DFT results

a study of an altermagnet's splitting in HSE06 (with r²SCAN+U+rVV10's k-mesh correction) predicts that CuFeCl4 [P-42c] (remark: from a coarse k-mesh) has a mean AM spin splitting at the HSE06 level of 0.044 eV.

DFT (PBE) predicts that MgTi10H8 [I4/mmm] has a formation energy per atom of -0.26 eV atom⁻¹.

DFT (r2SCAN) predicts that Eu2IrH5 [I4mm] has a ρ of 7.91 g/cm3, an E_compound − E_competing phases of -21 meV/atom and a cohesive energy per atom of 3.58 eV atom⁻¹.

r²SCAN+rVV10 predicts that Bi2MnSe4 [C2/m] has a ρ of 7.09 g/cm3, an E_compound − E_competing phases of 1 meV/atom and a cohesive energy per atom of 3.34 eV atom⁻¹.

DFT (r2SCAN) gives Fe2RuIrAl [I4mm] a magnetic moment of 0.00 Bohr magnetons per atom.

r²SCAN+rVV10 predicts that CsPbF3 [Pnma] has a formation energy per atom of -2.73 eV atom⁻¹.

r²SCAN+rVV10 predicts that HfBrCl [P21/m] has a magnetic moment of 0.00 Bohr magnetons per atom.

DFT (r2SCAN) predicts that BeB2N2 [R-3m] has a formation energy per atom of -0.62 eV atom⁻¹.

DFT (r2SCAN) predicts that SrPd2Sn2 [I4/mmm] has a formation energy per atom of -0.72 eV atom⁻¹.

DFT (PBE) predicts that MgBeSi2N4 [I-4] has a formation energy per atom of -1.08 eV atom⁻¹.

DFT (r2SCAN) gives Gd3LuAs4 [Pm-3m] a maximum on-site magnetic moment of 7.03 μ_B, a magnetization of 0.00 T, an abs((N_↑ − N_↓)/(N_↑ + N_↓)) at E_F of 0.0 % and an energy change from FM to the most stable non-FM ordering of -4 meV per magnetic atom.

r²SCANh predicts that defect chalcopyrite CdGa2Se4 [I-4] has a cell volume per atom of 26.0 Å³ per atom. In experiments on it, the volume is 25.28 Å³/atom (diffraction).

hybrid DFT (HSE06) gives CuBS2 [Pna21] a calculated smallest direct gap of 3.50 eV. As measured, CuBS2 (I-42d) has an optical gap of 3.61 eV (at an unstated temperature, by diffuse reflectance, on a powder).

DFT (PBE) gives Cr3AlSi5 [C2] a magnetic moment of 0.00 Bohr magnetons per atom.

PBEsol+U+V predicts that CrVO(PO4) [C2/c] (element: Cr) has an average Hubbard interaction ⟨U⟩ by the linear-response (LR) method of 6.68 eV, a linear-response inter-site V averaged over the ligands of 1.27 eV and a d-state share of the valence band edge calculated with PBEsol+U+V of 71 %.

DFT (r2SCAN) predicts that YMnCu [C2/m] has a calculated bandgap of 0.00 eV.

HSE06 under pressure (with r²SCAN's cells and pressures) gives TlCdI3 [Cc] a volume deformation potential a_V of the HSE06 gap of 4.00 eV and a volume deformation potential a_V of the smallest direct HSE06 gap of 4.00 eV.

r²SCAN+rVV10 gives Tl2PdSe2 [Cmc21] a formation energy per atom of -0.40 eV atom⁻¹.

r²SCAN+rVV10 gives YC2O4Cl3 [C2/m] a formation energy per atom of -1.82 eV atom⁻¹.

DFT (r2SCAN) gives Ba2Pt2In [C2/c] (element: H) an average H binding energy at interstitial sites of 0.60 eV atom⁻¹, a volume expansion upon H insertion of 25.3 %, a moles of H atoms taken up per mole of host formula units of 2 and an energy of the H-filled structure relative to competing phases of -17 meV/atom.

hybrid DFT (HSE06) predicts that příbramite (CuSbSe2) [Pnma] has a calculated bandgap of 0.88 eV. Experimentally, it has a band gap of 1.09 eV (approximate value).

hybrid DFT (HSE06) predicts that KPd2Br5 [C2/c] has a calculated bandgap of 1.64 eV.

DFT (PBE) predicts that Ti3SbH2 [P42/mmc] has a cell volume per atom of 12.6 Å³ per atom.

hybrid DFT (HSE06) gives monoclinic Li2ZrO3 a cell volume per atom of 10.1 Å³ per atom.

DFT (r2SCAN) gives Co6Ge [C2/m] a ρ of 8.98 g/cm3, a cohesive energy per atom of 4.59 eV atom⁻¹ and a DOS at the Fermi level of 0.861 per eV per atom.

DFT (r2SCAN) predicts that CaZn2In [Pmma] has a formation energy per atom of -0.36 eV atom⁻¹.

r²SCAN+rVV10 predicts that KNaCoO3 [Cc] has a cell volume per atom of 15.7 Å³ per atom.

hybrid DFT (HSE06) predicts that RbLiMoO4 [Cc] has a calculated smallest direct gap of 6.16 eV.

hybrid DFT (HSE06) predicts that 3R-AgInO2 has a formation energy per atom of -1.07 eV atom⁻¹.

DFT (PBE) predicts that Ba2CoMoO6 [Fm-3m] has a cell volume per atom of 13.3 Å³ per atom. Experimentally, Ba2CoMoO6 (Fm-3m) has a volume of 13.22 Å³/atom (diffraction).

r²SCAN+rVV10 gives Li2Mn2BiAs [P4/nmm] a magnetic moment of 0.00 Bohr magnetons per atom.

r²SCAN+rVV10 gives Tl2HgGeS4 [I-42m] a cell volume per atom of 24.6 Å³ per atom.